crystal & symmetry & case & method & remark & result & experimental value \\
\hline
S5SeW3 & - & atomically thin sheet & DFT (LDA) & doubtful & ionization potential 5.95 eV & - \\
HfSiO4 & I41/amd & - & LAK & doubtful: it includes the strain energy of another functional's geometry & formation energy from the elements -3.54 eV/atom & formation enthalpy = -2050 kJ/mol (powder, 298 K, drop solution calorimetry) \\
GaAl2BSb4 & P3m1 & - & DFT-PBEsol & - & lattice parameter along the a axis 4.168 Å; cell length c 13.94 Å & - \\
Ge4H & - & atomically thin sheet, Br-terminated in place of the outermost H & SCAN & - & ionization potential 5.65 eV & - \\
InSbSe3 & R3m & sheet, 2 layers & DFT (LDA) & - & calculated minimum direct band gap 0.791 eV & bulk InSbSe3 (Pnma): band gap = 0.92 eV (optical measurement) \\
AlAsInP(11-20) & R3m, No. 160 & thickness t = 6.2 Å & HSE06@PBE & - & ionization potential 5.66 eV & - \\
AlGa3N4 & P-43m, No. 215 & substitutional Mg on the Al site, 1 in every 4 substituted & DFT-PBEsol & - & substitution energy 3.02 eV & - \\
w-AlN(10-10) & - & thickness t = 10.8 Å & DFT-r2SCAN & - & ionization potential 5.82 eV & AlN (P63mc): ionisation energy = 9.5 eV (air-exposed epitaxial film, unchanged after sputter and anneal, synchrotron ARUPS) \\